CuPt-ordered AlAs2Ga, 0.5 GPa by PBEsol → theoretical energy band gap 0.85 eV
Cd5STe4 (space group R3m), -1.6% strain applied along the [1-100] axis by Stillinger-Weber (force field) → lowest optical-branch frequency at the BZ center (negative for an imaginary mode) 31.65 cm⁻¹
Co3TiZn2 (space group P4/mmm) by PBEsol → near-Fermi-level density of states (DOS, window half-width ≈ 0.2 eV) 0.627 states/eV per atom, polycrystalline shear modulus in the Voigt-Reuss-Hill approximation 87.31 GPa, Young's modulus (Voigt–Reuss–Hill average) 227.5 GPa, elastic stiffness c11 268.7 GPa, elastic stiffness c12 167.4 GPa, elastic stiffness c13 145.5 GPa
2H-WSe2 (space group P63/mmc), at 1.5 GPa by r2SCAN+D3(BJ) (remark: without LO-TO splitting) → maximum zone-center phonon frequency (no LO-TO splitting) 314 cm⁻¹; vs observed: WSe2 (P63/mmc) at ambient pressure: highest zone-centre phonon = 310 cm⁻¹ (resonant Raman scattering)